Co2GeSiSr [I4mm, tetragonal] was studied in MACE-MPA-0 (machine-learned potential), where its formation energy equals -0.47 eV per atom. Within DFT-r2SCAN, Cd8Cu3Ir [Pm-3m, cubic] (in the unit cell of Cu3IrIn8) is found to have a density of states within about 0.4 eV of the Fermi level of 0.393 states/eV per atom. TiCuSiP [P4/nmm] was studied in GAM, where its calculated band gap equals 0.00 eV. Ag2CuSe [C2/m, monoclinic] was studied in DFT-PBEsol, where its density of states within about 0.2 eV of the Fermi level equals 0.224 states/eV per atom. ordered Hf0.5Ti0.5Au [C2/m, monoclinic] (ε_[100] = +2.4%, uniaxial) was studied in DFT-r2SCAN, where its net magnetic moment equals 0.41 μB per atom. Within DFT-PBEsol, Cu2In2MgS5 [P1, triclinic] (P1 site ordering) is found to have a formation energy of -0.67 eV per atom. Within DFT-HSE06, AgGaTe2 [I-42d, tetragonal] (ε_[110] = -0.5%, uniaxial) is found to have a volume of 30.8 Å³ per atom. In the lab, unstrained AgGaTe2 (I-42d) shows a volume of 29.51 Å³/atom (diffraction). Within DFT (LDA), TiIr [P4/mmm] is found to have a density of states within about 0.2 eV of the Fermi level of 0.997 states/eV per atom and a mean Fermi velocity of 4.363 10⁵ m/s. NbNi4 [I4/m, tetragonal] was studied in DFT (LDA), where its volume equals 11.3 Å³ per atom. Within PET-OMat-S (machine-learned potential), HgRu2Sc8Zn [I4/mmm, tetragonal] is found to have a formation energy of -0.31 eV per atom. Within DFT-HSE06, AlYZn [Imm2, orthorhombic] (remark: doubtful: it includes the strain energy of another functional's geometry) is found to have a formation energy of -0.53 eV per atom. Within HSEsol, As2Cs3K2Rb [P3m1, trigonal] is found to have a calculated smallest direct gap of 0.654 eV. C16H11ClO [P1, triclinic] (+1% (001) biaxial strain, out-of-plane dimension fixed) was studied in r2SCAN+D3(BJ), where its mean distance to the nearest neighbour equals 1.168 Å, its shortest distance from Cl to its first shell of neighbours equals 1.735 Å and its longest distance from Cl to its first shell of neighbours equals 1.735 Å. CaInZn3 [I4mm, tetragonal] (+2% (100) biaxial strain) was studied in DFT-r2SCAN, where its strain normal to the (100) plane equals -2.130 %. CrSi4TaTi4 [P3m1, trigonal] was studied in DFT-PBEsol, where its formation energy equals 0.08 eV per atom. Fe7Ni2 [P-3m1, trigonal] was studied in PET-OMat-S (machine-learned potential), where its volume equals 11.5 Å³ per atom.